Simulation summary

PBE+D3(BJ) predicts that Mo4S6SeTe [Pm] (at 2 GPa) has a me* of 0.68 mₑ. DFT-LDA predicts that MnFe3 [C2/m] (-0.75% uniaxial strain along [100]) has a first-shell Fe bond distance (max.) of 2.408 Å and an average transverse strain of 0.162 %. PBE+D3(BJ) predicts that AlPN2 [Amm2] has a volume per atom of 11.8 A^3/atom. GW (G0W0@PBE) gives HfTiZr2O8 [P-42m] a computed bandgap energy of 5.20 eV. PBE0 predicts that Mo3WSe8 [Pmm2] (under biaxial strain of +1.5% in the (010) plane) has a computed direct band gap of 2.322 eV. GGA-PBEsol gives Hf2ZrO6 [Immm] (at 9 GPa) a computed direct band gap of 3.620 eV. PBE+D3(BJ) predicts that TiSn3S4Se4 [P3m1] (-2% uniaxial strain along [0001]) has an average transverse strain of 0.213 %. GGA-PBEsol predicts that Ca2Ge [P63/mmc] (at 8 GPa) has a dilatation ΔV/V of -13.90 %. GGA-PBE predicts that LaIrGe3 [I4mm] (at 6 GPa) (remark: without LO-TO splitting) has a highest Γ-point phonon frequency of 267 1/cm. r2SCAN meta-GGA gives Ir2Ni6TaSi3 [Pm] a DOS near EF (about ±0.4 eV) of 0.472 states/eV per atom. HSEsol predicts that alpha-manganese(II) sulfide (at 3 GPa) (remark: not the ground state) has a computed bandgap energy of 0.00 eV. GGA-PBEsol predicts that Fe2Co3Pt3 [P4mm] (-1% [100] uniaxial strain) has a DOS near EF (about ±0.2 eV) of 0.824 states/eV per atom, a spin polarization ratio near the Fermi energy of -35.18 %, a largest single-site spin moment (m_max) of 2.896 μB, a strain energy per atom of 0.696 meV/atom and a uniaxial stress (tension positive) of -1.835 GPa. MACE-MPA-0 (machine-learned potential) predicts that RuCoNi [P3m1] (remark: without LO-TO splitting) has a highest Γ-point phonon frequency of 240 1/cm. SevenNet-0 (machine-learned potential) gives Ge3HfTi2O9 [P4mm] a ΔHf of -2.26 eV per atom. SCAN gives TiNiSi4 [P2/c] a DOS near EF (about ±0.4 eV) of 0.317 states/eV per atom. DFT-LDA predicts that Ge4SSe3 [Pmc21] (-3% [100] uniaxial strain) has a me* of 0.23 mₑ. PBE+U predicts that Ba2Pr2Co4O11 [I4/mmm] has a unit-cell parameter a of 5.633 Å and a cell length c of 15.36 Å. SevenNet-0 (machine-learned potential) predicts that an ultrathin sheet of WMo3SSe7 (under an in-plane biaxial strain of +1%) has a strain energy per atom of 2.604 meV/atom and an average in-plane stress (tensile positive) of 1.297 N/m. DFT-LDA predicts that YScAl2N4 [P2/m] (under biaxial strain of -1.5% in the (001) plane) has a unit-cell parameter a of 5.206 Å, a b of 3.048 Å, a cell length c of 5.386 Å, a crystallographic density Dx of 5.021 g/cc, an average distance from each atom to its closest neighbor of 2.109 Å and a shortest N–X distance (X in the first shell) of 2.058 Å. vdW-DF-cx gives ScB2N3 [Amm2] (lattice parameters set to AlB2N3 values) a computed bandgap energy of 0.43 eV. PET-MAD-S 1.6 (machine-learned potential) predicts that Sn2Ge2STe3 [Cm] (remark: without LO-TO splitting) has a highest Γ-point phonon frequency of 211 1/cm. PBE0@PBE gives zinc-blende tin carbide [F-43m] a computed direct band gap of 2.108 eV. rVV10 gives SnMoS4 [P-6m2] a ΔHf of -0.49 eV per atom. Experimentally, Cs3Sb (alloy, Fd-3m) at ambient pressure has a band gap of 1.6 eV (300 K). GGA-PBE gives cubic Cs3Sb [Fm-3m] (at 1 GPa) a computed direct band gap of 1.161 eV.